{"formula": "cesium hexaiodostannate", "sg": "Fm-3m", "case": "uniaxially strained by -1% along [001]", "xc": "PET-OMAD-S (machine-learned potential)", "softest optical mode frequency at q = 0 (negative if unstable) [1/cm]": 12.90}
{"formula": "cadmium sulphide", "sg": "P63/mmc", "xc": "r2SCAN", "volume [Å^3/atom]": 20.7, "lab value": "CdS (F-43m): volume = 24.81 Å³/atom (diffraction)"}
{"formula": "water", "sg": "P42nm", "case": "uniaxially strained by +2.4% along [001]", "xc": "HSE06", "computed minimum direct band gap [eV]": 7.614, "lab value": "unstrained H2O (ice, P63/mmc): optical gap = 7.4 eV (ultraviolet absorption edge)"}
{"formula": "HfO2", "sg": "Pca21", "case": "+1.5% shear strain between [100] and [010]", "xc": "PBE", "computed energy gap [eV]": 4.39, "lab value": "HfO2 (phase not stated): band gap = 5.6 eV (approximate, gate dielectric)"}
{"formula": "Cd2SnGeO6", "sg": "R3", "xc": "r²SCAN0", "computed minimum direct band gap [eV]": 3.757}
{"formula": "calcium lead titanium oxide (CaPbTi2O6)", "sg": "P4mm", "case": "uniaxially strained by +1.5% along [110]", "xc": "PBEsol", "hole effective mass (harmonic mean over directions) [mₑ]": 0.521}
{"formula": "cubic perovskite BTO", "case": "strained +3.6% in shear between [001] and [110]", "xc": "MS2", "strain-induced change in total energy [meV/atom]": 6.645, "shear stress σ_s [GPa]": 4.662}
{"formula": "K2AuGaCl6", "sg": "Fm-3m", "xc": "SevenNet-0 (machine-learned potential)", "E_f [eV per atom]": -1.26}